Computed values

Task: estimate the GW (G0W0 from PBE) result for cubic gallium mononitride.
Answer: calculated electronic band gap 2.92 eV
Measurements on it find a band gap of 3.3 eV (zincblende, 0 K, direct).

Q: What does LDA give for ordered Hf$_{0.5}$Zr$_{0.5}$Se$_2$ (space group No. 125)?
A: The calculated min. direct gap is 0.225 eV.

Task: estimate the SevenNet-l3i5+D3(BJ) (machine-learned potential) result for In$_4$Te$_5$O (space group No. 8) (remark: without LO-TO splitting).
Answer: highest-frequency Γ mode without LO–TO splitting 560 cm-1

Task: estimate the PET-MAD-S 1.6 (machine-learned potential) result for ZrTiO4 (space group Pmn21) (+1% biaxial strain in the (001) plane).
Answer: energy difference ΔE with respect to the unstrained lattice 1.095 meV atom⁻¹ and mean in-plane normal stress in the tension-positive convention 0.935 GPa

Q: What does PBEsol give for Cu2InAlO4 (space group Imm2) (-2% biaxial strain in the (100) plane)?
A: The maximum first-shell bond length around indium is 2.158 angstrom and the lattice strain perpendicular to the (100) planes is 1.890 %.

Q: What does PBEsol give for ordered AgCl$_{0.6}$I$_{0.4}$ (space group No. 71) (+1% biaxial strain in the (001) plane) (remark: doubtful)?
A: The hole conductivity effective mass (directional harmonic mean) is 0.581 m_0.

Q: What does PBEsol give for PbHfO$_2$S (space group No. 123)?
A: The lattice parameter a is 4.095 angstrom, the lattice parameter c is 5.119 angstrom, the density ρ is 8.703 g cm⁻³, the average distance from each atom to its closest neighbor is 2.319 angstrom, the shortest O–neighbor distance in the first coordination shell is 2.047 angstrom and the maximum first-shell bond length around oxygen is 2.047 angstrom.

Task: estimate the PBEsol result for ordered In$_{0.5}$GaAl$_{0.5}$Se$_3$ (space group No. 146) (-1.6% biaxial strain in the (0001) plane).
Answer: energy difference ΔE with respect to the unstrained lattice 5.497 meV atom⁻¹ and mean in-plane normal stress in the tension-positive convention -2.531 GPa

Q: What does PBE give for Li$_2$MgSn (space group No. 225)?
A: The density ρ is 3.495 g cm⁻³, the average distance from each atom to its closest neighbor is 2.893 angstrom, the lattice parameter a is 6.681 angstrom and the average nearest-neighbor distance at the 8-coordinate Sn site is 2.893 angstrom.
Measurements on Li2MgSn (Fm-3m) find a = 6.764 Å.

Task: estimate the LDA result for ordered Ga$_{0.625}$Al$_{0.375}$Te (space group No. 156).
Answer: E$_f$ -0.32 eV per atom

Q: What does PBEsol give for AgCu$_4$PdSn$_2$ (space group No. 160)?
A: The electronic DOS in a window of about ±0.2 eV centered on the Fermi energy is 0.280 states/eV per atom.

Task: estimate the PW91 result for lanthanum zirconium oxide pyrochlore.
Answer: calculated min. direct gap 3.933 eV

Q: What does revTPSS give for CuBe$_4$P$_3$ (space group No. 187) (at 1 GPa)?
A: The electronic DOS in a window of about ±0.2 eV centered on the Fermi energy is 0.360 states/eV per atom.

Q: What does SevenNet-l3i5 (machine-learned potential) give for ordered Cd$_{0.5}$Zn$_{0.5}$Al$_2$O$_4$ (space group No. 216)?
A: The E$_f$ is -2.52 eV per atom.

Q: What does PET-OMat-S (machine-learned potential) give for Ag4CuNiSn2 (space group P-4m2)?
A: The mean atomic volume is 17.4 A^3/atom.

Task: estimate the GW (G0W0 from PBE) result for ordered Na$_{0.5}$Li$_{0.5}$H (space group No. 123) (+2% biaxial strain in the (001) plane).
Answer: calculated electronic band gap 5.68 eV

Task: estimate the r²SCAN+rVV10 result for YRe2SiC (space group Cmcm) (remark: doubtful: it includes the strain energy of another functional's geometry).
Answer: E$_f$ -0.55 eV per atom

Task: estimate the r²SCAN+D3(BJ)-ATM result for K$_3$TaO$_8$ (space group No. 121) (+0.75% biaxial strain in the (001) plane).
Answer: electron effective mass m* 1.50 m_0

Q: What does PBE+D3(BJ) give for SrInBi (space group No. 194)?
A: The electronic DOS in a window of about ±0.2 eV centered on the Fermi energy is 0.488 states/eV per atom.

Task: estimate the r²SCAN+rVV10 result for anti-litharge copper monoiodide (-2% uniaxial strain along [110]).
Answer: energy difference ΔE with respect to the unstrained lattice -0.192 meV atom⁻¹ and uniaxial stress (tension positive) 0.107 GPa

Q: What does HSE06@PBE give for a two-dimensional structure of SnCdSe$_2$ (+3% uniaxial strain along a shortest lattice vector)?
A: The calculated min. direct gap is 2.119 eV.

Task: estimate the LDA result for ordered Mg$_{0.5}$Zn$_{0.5}$Cl$_2$ (space group No. 115) (remark: doubtful: it includes the strain energy of another functional's geometry).
Answer: E$_f$ -1.62 eV per atom

Task: estimate the revPBE+SOC result for HfMoN$_2$ (space group No. 187).
Answer: electronic DOS in a window of about ±0.2 eV centered on the Fermi energy 0.278 states/eV per atom and Fermi velocity averaged over the Fermi surface 2.283 10⁵ m/s

Task: estimate the PBEsol result for Y$_3$Al$_5$N$_8$ (space group No. 8).
Answer: mean atomic volume 12.9 A^3/atom